Computed values

According to DFT (PBEsol), a 2D sheet of MoReTe4 has a work function of 4.4 eV. At the DFT (PBE) level, MnPdGe4 (space group I4/mcm, no. 140) shows a unit-cell parameter a of 5.982 Å and a lattice parameter c of 11.18 Å. According to PET-OMat-S (machine-learned potential), Pb3Se2Te (space group I4/mmm, no. 139) has a volume per atom of 32 Å^3/atom. According to DFT (PBEsol), Ga5AlN6 (space group Cm, no. 8) (under biaxial strain of +2.4% in the (010) plane, other dimensions fixed) has a CBM effective mass of 0.16 m_e. According to mBJ, Ga2Al2SiO8 (space group Cm, no. 8) (+1.5% (001) biaxial strain) has a CBM effective mass of 0.43 m_e. According to DFT (PBE), CuPt-ordered InGaSb2 (space group R3m, no. 160) (+1.2% (0001) biaxial strain) has an E(ε) − E(0) of 2.352 meV per atom and a ⟨σ_∥⟩ (tension positive) of 0.957 GPa. At the DFT (PBE) level, Te6O11Br2 (space group Cmcm, no. 63) (+1.5% shear deformation between [001] and [010]) shows a CBM effective mass of 0.87 m_e. At the r2SCAN meta-GGA level, NiSi (space group Fm-3m) shows a volume per atom of 13 Å^3/atom. When NiSi (Pnma) is measured, the volume is 12.10 Å³/atom (diffraction). According to SevenNet-0 (machine-learned potential), BaSrNb2O6 (space group P4/mmm, no. 123) has a volume per atom of 14 Å^3/atom. At the SevenNet-0 (machine-learned potential) level, AuCuSn8 (space group C222, no. 21) (uniaxial [010] strain of +0.8%) shows an E(ε) − E(0) of 0.136 meV per atom and a σ_uniaxial (tensile > 0) of 0.231 GPa. At the MACE-MPA-0 (machine-learned potential) level, Fe5Co2Ni3 (space group P4/mmm) shows an E_form of 0.0 eV/atom. At the DFT-LDA level, ScInN2 (space group P4/mmm, no. 123) shows a CBM effective mass of 0.10 m_e. At the DFT-LDA level, LaGeGa (space group I-4m2, no. 119) shows a volume per atom of 22 Å^3/atom. According to DFT (PBEsol), cubic CaZrO3 has a volume per atom of 14 Å^3/atom. Experimentally, it has a volume of 12.99 Å³/atom (diffraction). At the rigid-ion Morse (force field) level, Mg2SnSiO6 (space group R3, no. 146) shows a volume per atom of 10 Å^3/atom. According to TPSS, cubic perovskite CaTiO3 has a volume per atom of 12 Å^3/atom. Experimentally, CaTiO3 (Pnma) has a volume of 11.18 Å³/atom (diffraction). According to LAK, Li2TaNbO6 (space group R3, no. 146) (+1.6% (0001) biaxial strain) has a volume per atom of 11 Å^3/atom. At the DFT-LDA level, SiO2 (space group Fd-3m) (-2.4% uniaxial strain along [111]) (remark: without LO-TO splitting) shows a top zone-centre optical mode of 1214 cm⁻¹. As measured, unstrained SiO2 (P42/mnm) has a highest zone-centre phonon of 966.2 cm⁻¹ (Raman). According to DFT-LDA, SiGe (space group P63mc) (-4.5% biaxial strain in the (11-20) plane) has a computed energy band gap of 0.0 eV. In experiments on Si0.5Ge0.5 (alloy, amorphous), the optical gap is 1.45 eV (film, hydrogenated a-Si,Ge:H, about 50 at.% Ge, glow discharge, Tauc plot). According to PET-MAD-S 1.6 (machine-learned potential), PdNiGe2 (space group Pmc21, no. 26) (-1.5% (001) biaxial strain) has a volume per atom of 15 Å^3/atom. At the SCAN level, AgCuCoIn (space group F-43m) (at 10 GPa) shows a net magnetization of 0.4 μ_B/atom. At the DFT (PBE) level, TaMoN2 (space group P-3m1) shows a unit-cell parameter a of 5.793 Å, a lattice parameter c of 5.775 Å, a density of 12.07 g/cc and a nearest-neighbor distance averaged over all atoms of 2.207 Å. According to DFT (PBEsol), rocksalt GeS (space group Fm-3m, no. 225) has a volume per atom of 19 Å^3/atom. Measurements on GeS (Pnma) find a volume of 20.54 Å³/atom (diffraction). At the MACE-MPA-0 (machine-learned potential) level, Si3CGe2 (space group P3m1, no. 156) (+2% (0001) biaxial strain) shows an E(ε) − E(0) of 5.549 meV per atom and a ⟨σ_∥⟩ (tension positive) of 2.478 GPa. According to DFT (PBEsol), Be12Cr (space group I4/mmm, no. 139) has an E_form of 0.0 eV/atom. At the DFT (PBEsol) level, AgInSe2 (space group P3m1, no. 156) shows a bulk modulus B of 51 GPa. When AgInSe2 (chalcopyrite, I-42d) is measured, the bulk modulus is 42 GPa. According to DFT (PBE), ZnSiN2 (space group R3m, no. 160) (-2.4% (0001) biaxial strain) has an E(ε) − E(0) of 16.37 meV per atom and a ⟨σ_∥⟩ (tension positive) of -9.989 GPa. According to DFT (PBEsol), Ti2NbVO8 (space group Pmmm, no. 47) (-2% (100) biaxial strain) has a unit-cell parameter a of 2.996 Å, a b lattice parameter of 6.402 Å, a lattice parameter c of 6.465 Å, a density of 4.923 g/cc, a nearest-neighbor distance averaged over all atoms of 1.947 Å and a minimum first-shell distance around O of 1.940 Å. At the MACE-MPA-0 (machine-learned potential) level, Mg3HgZn2O6 (space group Cm, no. 8) shows a bulk modulus B of 105 GPa. At the DFT (PBEsol) level, Ru2Ni2CuAl5 (space group P2/m, no. 10) shows a unit-cell parameter a of 6.370 Å, a b lattice parameter of 3.013 Å, a lattice parameter c of 6.543 Å, a density of 6.856 g/cc, a nearest-neighbor distance averaged over all atoms of 2.510 Å and a ∠(a, c) of the conventional cell of 92.68 deg. At the DFT (PBE) level, In4Ga3AlN8 (space group P-4, no. 81) shows a unit-cell parameter a of 4.781 Å, a lattice parameter c of 9.530 Å, a density of 6.154 g/cc and a nearest-neighbor distance averaged over all atoms of 2.013 Å. At the DFT (PBEsol) level, TaVS5 (space group I4mm, no. 107) shows a density of 3.009 g/cc, a nearest-neighbor distance averaged over all atoms of 2.210 Å, a unit-cell parameter a of 6.250 Å, a lattice parameter c of 11.08 Å and an average S-site bond length (2 nearest neighbors) of 2.266 Å.